Computed values

With PBE, we obtain for CsBa2AsCl2 (space group P-6m2) (+1.5% uniaxial strain parallel to [11-20]) (remark: without LO-TO splitting) a top zone-centre optical mode of 159 cm⁻¹.

Calculations on Y2ScAlN4 (space group R3m) with PET-OMat-S+D3(BJ) (machine-learned potential) (remark: without LO-TO splitting) yield a top zone-centre optical mode of 642 cm⁻¹.

Calculations on In2GaAlO6 (space group P-6m2) with MACE-MPA-0 (machine-learned potential) (remark: without LO-TO splitting) yield a top zone-centre optical mode of 685 cm⁻¹.

Calculations on Ag2Hg (space group P-6m2) with PET-OMAD-S (machine-learned potential) (remark: without LO-TO splitting) yield a top zone-centre optical mode of 154 cm⁻¹.

Calculations on Sr2Zr2O3Te3 (space group Pmmm) with SevenNet-0 (machine-learned potential) (remark: without LO-TO splitting) yield a top zone-centre optical mode of 834 cm⁻¹.

With PBEsol, we obtain for B1 scandium monosulfide (-1% (001) biaxial strain) (remark: without LO-TO splitting) a top zone-centre optical mode of 346 cm⁻¹.

Calculations on niobium phosphide (space group I41md) with PET-OMAD-S+D3(BJ) (machine-learned potential) (remark: without LO-TO splitting) yield a top zone-centre optical mode of 402 cm⁻¹. As measured, NbP (I41md) has a highest zone-centre phonon of 391 cm⁻¹ (single crystal, Raman at room temperature).

With PBE, we obtain for Ru2GeSi (space group P21) (-0.75% uniaxial strain along [010]) (remark: without LO-TO splitting) a top zone-centre optical mode of 414 cm⁻¹.

Calculations on LiBGeO4 (space group I-4) (-2.4% (001) biaxial strain) with PBEsol (remark: without LO-TO splitting) yield a top zone-centre optical mode of 927 cm⁻¹.

With PBEsol, we obtain for an ultrathin sheet of TlGaSSe (remark: without LO-TO splitting) a top zone-centre optical mode of 273 cm⁻¹.

Calculations on Bi2RuAlO6 (space group R-3) with PET-OMat-S (machine-learned potential) (remark: without LO-TO splitting) yield a top zone-centre optical mode of 651 cm⁻¹.

Calculations on SnPbGe2 (space group Pmm2) (-2.4% biaxial strain in the (100) plane) with PET-OMAD-S (machine-learned potential) (remark: without LO-TO splitting) yield a top zone-centre optical mode of 225 cm⁻¹.

Calculations on LiScHf2O6 (space group Pmm2) with MACE-MPA-0 (machine-learned potential) (remark: without LO-TO splitting) yield a top zone-centre optical mode of 773 cm⁻¹.

Calculations on ZrPtSi2 (space group Pmc21) with PET-OMAD-S (machine-learned potential) (remark: without LO-TO splitting) yield a top zone-centre optical mode of 370 cm⁻¹.

With GFN1-xTB (tight binding), we obtain for Mo4S3Se4Te (space group Pm) (remark: doubtful: it relaxed to a cell whose proportions differ from the given one's by over 8%; without LO-TO splitting) a top zone-centre optical mode of 362 cm⁻¹.

With PET-OMAD-S (machine-learned potential), we obtain for Ti2Nb2MoN5 (space group Cm) (remark: without LO-TO splitting) a top zone-centre optical mode of 595 cm⁻¹.

Calculations on corundum-type In2O3 (space group R-3c) with PBE (remark: without LO-TO splitting) yield a top zone-centre optical mode of 566 cm⁻¹. In experiments on it, the highest zone-centre phonon is 590.3 cm⁻¹ (powder, room-temperature Raman scattering).

Calculations on Mg2ZnO3 (space group I4/mmm) (+1.6% uniaxial strain parallel to [100]) with PBEsol (remark: without LO-TO splitting) yield a top zone-centre optical mode of 560 cm⁻¹.

With SevenNet-l3i5 (machine-learned potential), we obtain for Na2TaNbO6 (space group P4/mmm) (remark: without LO-TO splitting) a top zone-centre optical mode of 848 cm⁻¹.

With SevenNet-0 (machine-learned potential), we obtain for B1 hafnium mononitride (-1% uniaxial strain parallel to [001]) (remark: without LO-TO splitting) a top zone-centre optical mode of 364 cm⁻¹.

Calculations on cubic RbPbBr3 (space group Pm-3m) with PBEsol (remark: without LO-TO splitting) yield a top zone-centre optical mode of 105 cm⁻¹.

With PBE, we obtain for TaW6 (space group I4/mmm) (remark: without LO-TO splitting) a top zone-centre optical mode of 207 cm⁻¹.

Calculations on GeSiC2 (space group P3m1) with MACE-MPA-0 (machine-learned potential) (remark: without LO-TO splitting) yield a top zone-centre optical mode of 762 cm⁻¹.

With PET-MAD-S 1.6 (machine-learned potential), we obtain for AuAg9In2 (space group Cmmm) (remark: without LO-TO splitting) a top zone-centre optical mode of 150 cm⁻¹.